DFT results

| formula | space group | system | method | remark | calculated energy band gap [eV] | expt. |
|---|---|---|---|---|---|---|
| D019 Fe3Ga | P63/mmc | -0.8% uniaxial strain along [0001] | DFT (PBEsol) | - | 0.00 | - |
| two-layer pseudowollastonite (CaSiO3) | - | (001) plane strained biaxially by -1% | GW (G0W0@r2SCAN) | - | 7.45 | - |
| As2Se3 | R-3m | (0001) plane strained biaxially by +2.4% | PBEsol+D3 | doubtful: the gap is so narrow that the bands may be crossed or inverted | 0.13 | unstrained As2Se3 (amorphous): optical gap = 1.8 eV (300 K, optical absorption) |
| CaCd2Zn2Te5 | R3m | +0.75% uniaxial strain along [0001] | hybrid DFT (HSE06) | - | 1.55 | - |
| Sc5AlN6 | Pmmm | - | DFT (LDA) | doubtful: the gap is so narrow that the bands may be crossed or inverted | 0.09 | - |
| MgNi2AuN | P4/mmm | - | DFT (LDA) | - | 0.00 | - |
| gamma-CsPbI3 | - | ε_[100] = -0.8%, uniaxial | r2SCAN0 | - | 4.09 | - |
| WOF3 | Cmcm | +2.4% biaxial strain parallel to (100), zero out-of-plane strain | hybrid DFT (HSE06) | - | 0.00 | - |
| CsAgSiC | Ama2 | - | hybrid DFT (HSE06) | - | 1.87 | - |
| HfZrSnS6 | Cm | - | rVV10 | - | 0.51 | - |
| Sr2N2H | C2/c | - | rVV10 | - | 0.00 | - |
| Ga5Sb2As3 | I-4m2 | - | hybrid DFT (HSE06) | - | 0.82 | GaAs0.6Sb0.4 (alloy, F-43m): band gap = 0.95 eV (298 K, E0 transition; flash-evaporated films and bulk samples, optical measurement) |
| Ca2OTe | P4/nmm | - | DD-RSH-CAM+SOC | - | 3.10 | - |
| K2CdBr2Cl2 | C2/m | - | hybrid DFT (HSE06) | - | 4.53 | - |
| TaNb2RuN4 | P3m1 | - | hybrid DFT (HSE06) | - | 0.00 | - |
| GaAl3N3P | Cm | - | hybrid DFT (HSE06) | - | 0.59 | - |
| rock-salt BaO | Fm-3m | - | hybrid DFT (HSE06) | - | 3.28 | band gap = 3.95 eV |
| SrCuAgSiSSe3 | P1 | - | M08-SO | - | 3.79 | - |
| HfS3 | P2_1/m | under uniaxial strain of +3% in the [100] direction, other dimensions fixed | rMGGAC | - | 1.64 | unstrained HfS3 (ZrSe3 type, P21/m): optical gap = 1.95 eV (diffuse reflectance spectroscopy) |
| PbCdSn2Se4 | P2/m | (001) plane strained biaxially by +0.8% | hybrid DFT (HSE06) | - | 0.00 | - |
| Zn2SSe | P3m1 | (0001) plane strained biaxially by +0.5% | DFT (PBEsol) | - | 1.46 | - |
| WNb2Mo3 | Amm2 | - | hybrid DFT (HSE06) | - | 0.00 | - |
| SiBr4 | I-42m | at p = 2 GPa | evGW@r2SCAN | - | 7.37 | - |
| ScIn3 | Fm-3m | - | r2SCAN+SOC | - | 0.00 | - |
| MnPtNi2 | I-4m2 | - | hybrid DFT (HSE06) | - | 0.00 | - |
| alpha-PbO | P4/nmm | ε_[100] = +1.6%, uniaxial | hybrid DFT (HSE06) | - | 1.91 | unstrained PbO (tetragonal, P4/nmm): band gap = 1.9 eV (indirect) |
| OsRuSb4 | P2/m | - | GW (G0W0@HSE06) | - | 0.80 | - |
| WMoS3Te | P3m1 | - | DFT (r2SCAN) | - | 0.18 | - |
| D022 TaPd3 | I4/mmm | +3% biaxial strain in the (001) plane, other dimensions held | hybrid DFT (HSE06) | - | 0.00 | - |
| Mn3Fe2 | P4/mmm | - | OFR2 | doubtful | 0.00 | - |
| Ba3Fe2PbS9 | P-3m1 | - | hybrid DFT (HSE06) | - | 0.00 | - |
| alpha-B | R-3m | (0001) plane strained biaxially by -2.4% | DFT (r2SCAN) | - | 1.18 | unstrained B (β, R-3m): band gap = 1.53 eV (direct) |